DFT-LDA predicts that hexagonal Mo3Rh in P-6m2, hexagonal has a density of states within about 0.2 eV of the Fermi level of 0.991 states/eV per atom and a mean Fermi velocity of 3.989 10⁵ m/s.
DFT (PBE) predicts that trigonal HfMoN in P3m1, trigonal (on the lattice of HfMoC) has a density of states within about 0.2 eV of the Fermi level of 0.343 states/eV per atom and a mean Fermi velocity of 5.638 10⁵ m/s.
DFT-LDA gives LiIrGa2 in Fm-3m (at 9 GPa) a density of states within about 0.2 eV of the Fermi level of 0.347 states/eV per atom and a mean Fermi velocity of 8.696 10⁵ m/s.
DFT (PBEsol) predicts that β1-NiZn in P4/mmm has a density of states within about 0.2 eV of the Fermi level of 0.298 states/eV per atom, a mean Fermi velocity of 7.277 10⁵ m/s, a Drude plasma energy (mean over directions) of 6.371 eV, a Drude plasma energy (in the basal plane) of 5.458 eV, a Drude plasma energy (along c) of 7.886 eV and a resistivity times mean free path, ρλ (mean over directions) of 9.755 10⁻¹⁶ Ω m².
DFT (PBEsol) gives CsCl-type TiRu a density of states within about 0.2 eV of the Fermi level of 0.253 states/eV per atom, a mean Fermi velocity of 7.357 10⁵ m/s, a Drude plasma energy (mean over directions) of 4.968 eV and a resistivity times mean free path, ρλ (mean over directions) of 14.53 10⁻¹⁶ Ω m².
r2SCAN+rVV10 gives TiMoCu2 in P-6m2 a density of states within about 0.2 eV of the Fermi level of 0.906 states/eV per atom.
DFT-LDA predicts that YCo2Si2 in I4/mmm has a density of states within about 0.2 eV of the Fermi level of 0.537 states/eV per atom.
PW91 predicts that PtCu3 in Pm-3m (remark: doubtful) has a density of states within about 0.2 eV of the Fermi level of 0.422 states/eV per atom and a mean Fermi velocity of 5.583 10⁵ m/s.
DFT (PBE) gives tetragonal PdSiGe in I-4m2, tetragonal a density of states within about 0.2 eV of the Fermi level of 0.531 states/eV per atom and a mean Fermi velocity of 7.257 10⁵ m/s.
DFT (PBE) gives cubic ReO3 in Pm-3m (-0.75% uniaxial strain along [110]) (remark: doubtful) a density of states within about 0.2 eV of the Fermi level of 0.218 states/eV per atom.
DFT (PBEsol) predicts that A15 Mo3Al (at 6 GPa) has a density of states within about 0.2 eV of the Fermi level of 0.398 states/eV per atom.
optB86b-vdW gives tetragonal Ti2NbCN2 in I4mm, tetragonal (on the lattice of Zr2NbCN2) a density of states within about 0.2 eV of the Fermi level of 0.423 states/eV per atom.
DFT (PBEsol) predicts that tetragonal osmium(IV) oxide in P42/mnm, tetragonal (at 2.5 GPa) has a density of states within about 0.2 eV of the Fermi level of 0.472 states/eV per atom, a shear modulus (Hill average) of 91.13 GPa, a Young's modulus (Hill average) of 250.1 GPa, an elastic constant C11 of 340.8 GPa, an elastic constant C12 of 313.9 GPa and an elastic constant C13 of 250.4 GPa.
DFT (PBEsol) gives cubic PtCu2Al in Fm-3m, cubic a density of states within about 0.2 eV of the Fermi level of 0.316 states/eV per atom and a mean Fermi velocity of 10.30 10⁵ m/s.
r2SCAN meta-GGA predicts that tetragonal NbMo3 in P4/mmm, tetragonal has a density of states within about 0.2 eV of the Fermi level of 0.470 states/eV per atom, a mean Fermi velocity of 7.545 10⁵ m/s, a shear modulus (Hill average) of 108.2 GPa, a Young's modulus (Hill average) of 283.4 GPa, an elastic constant C11 of 385.2 GPa and an elastic constant C12 of 214.9 GPa.
DFT (PBEsol) gives tetragonal titanium(II) hydride in P42/mnm, tetragonal a density of states within about 0.2 eV of the Fermi level of 0.311 states/eV per atom and an energy relative to the fluorite structure of 241.0 meV/atom.
r2SCAN meta-GGA gives B1 zirconium(III) nitride (+3.6% biaxial strain in the (001) plane, other dimensions held) a density of states within about 0.2 eV of the Fermi level of 0.347 states/eV per atom, a mean Fermi velocity of 9.763 10⁵ m/s, a Drude plasma energy (mean over directions) of 8.397 eV, a Drude plasma energy (in the basal plane) of 8.269 eV, a Drude plasma energy (along c) of 8.648 eV and a resistivity times mean free path, ρλ (mean over directions) of 7.100 10⁻¹⁶ Ω m². Experiment gives ZrN (Fm-3m) a plasma energy of 7.35 eV (film, 295 K, Drude-Lorentz fit to published optical spectra) and a plasma energy of 8.08 eV (film, Drude-Lorentz fit to a published dielectric function).
DFT (PBEsol) predicts that rock-salt HfN in Fm-3m has a density of states within about 0.2 eV of the Fermi level of 0.301 states/eV per atom, a mean Fermi velocity of 11.02 10⁵ m/s, a Drude plasma energy (mean over directions) of 9.298 eV and a resistivity times mean free path, ρλ (mean over directions) of 6.530 10⁻¹⁶ Ω m². Experiment gives HfN (Fm-3m) a plasma energy of 7.3 eV (film, 295 K, Drude-Lorentz fit to published optical spectra).
DFT (PBEsol) predicts that antiperovskite Sc3AlC has a density of states within about 0.2 eV of the Fermi level of 0.234 states/eV per atom, a shear modulus (Hill average) of 87.76 GPa, a Young's modulus (Hill average) of 206.5 GPa, an elastic constant C11 of 234.2 GPa, an elastic constant C12 of 42.48 GPa and an elastic constant C44 of 82.74 GPa.
DFT (PBEsol) gives rocksalt niobium(IV) carbide in Fm-3m, cubic a density of states within about 0.2 eV of the Fermi level of 0.358 states/eV per atom, a mean Fermi velocity of 8.179 10⁵ m/s, a shear modulus (Hill average) of 220.8 GPa, a Young's modulus (Hill average) of 539.0 GPa, an elastic constant C11 of 721.3 GPa and an elastic constant C12 of 122.0 GPa. As measured, it has a shear modulus of 188 GPa (B1, 300 K), a Young's modulus of 580 GPa, a C11 of 620 GPa (rock salt, single crystal) and a C12 of 200 GPa (rock salt, single crystal).
DFT (PBEsol) gives hexagonal W2CSi in P-6m2, hexagonal a density of states within about 0.2 eV of the Fermi level of 0.324 states/eV per atom, a mean Fermi velocity of 4.887 10⁵ m/s, a shear modulus (Hill average) of 178.2 GPa, a Young's modulus (Hill average) of 446.4 GPa, an elastic constant C11 of 463.2 GPa and an elastic constant C12 of 189.3 GPa.
DFT (PBEsol) predicts that NiAs-type scandium monotelluride has a density of states within about 0.2 eV of the Fermi level of 0.772 states/eV per atom, a mean Fermi velocity of 3.446 10⁵ m/s, a shear modulus (Hill average) of 38.73 GPa, a Young's modulus (Hill average) of 98.31 GPa, an elastic constant C11 of 101.2 GPa and an elastic constant C12 of 39.52 GPa.
DFT (PBEsol) predicts that Ni3InN in Pm-3m has a density of states within about 0.2 eV of the Fermi level of 0.363 states/eV per atom, a Drude plasma energy (mean over directions) of 2.905 eV and a resistivity times mean free path, ρλ (mean over directions) of 20.29 10⁻¹⁶ Ω m².
DFT (PBEsol) gives orthorhombic ordered Zr0.25Hf0.75C in Pmmm, orthorhombic (on the lattice of ZrTa3C4) a density of states within about 0.2 eV of the Fermi level of 0.138 states/eV per atom.
optB88-vdW predicts that WC-type NbN in P-6m2 has a density of states within about 0.2 eV of the Fermi level of 0.121 states/eV per atom.
r2SCAN meta-GGA gives hcp osmium a density of states within about 0.2 eV of the Fermi level of 0.554 states/eV per atom, a mean Fermi velocity of 8.214 10⁵ m/s, a Drude plasma energy (mean over directions) of 8.616 eV, a Drude plasma energy (in the basal plane) of 8.086 eV, a Drude plasma energy (along c) of 9.588 eV and a resistivity times mean free path, ρλ (mean over directions) of 5.586 10⁻¹⁶ Ω m².
rev-vdW-DF2 gives rhombohedral molybdenum diboride a density of states within about 0.2 eV of the Fermi level of 0.312 states/eV per atom.
r2SCAN meta-GGA gives Mn2B in I4/mcm a density of states within about 0.2 eV of the Fermi level of 0.776 states/eV per atom.
WC predicts that tetragonal IrPtNiAl3 in P4mm, tetragonal has a density of states within about 0.2 eV of the Fermi level of 0.313 states/eV per atom.
DFT (PBE) gives rocksalt titanium(IV) carbide (-1.2% biaxial strain in the (001) plane) a density of states within about 0.2 eV of the Fermi level of 0.148 states/eV per atom, an energy relative to the unstrained cell of 5.454 meV/atom and a mean in-plane stress, positive in tension of -7.365 GPa.
r2SCAN+rVV10 predicts that cubic lanthanum hexaboride in Pm-3m, cubic has a density of states within about 0.2 eV of the Fermi level of 0.121 states/eV per atom.
DFT (PBEsol) predicts that orthorhombic ZrNb3C4 in Pmmm, orthorhombic has a density of states within about 0.2 eV of the Fermi level of 0.359 states/eV per atom.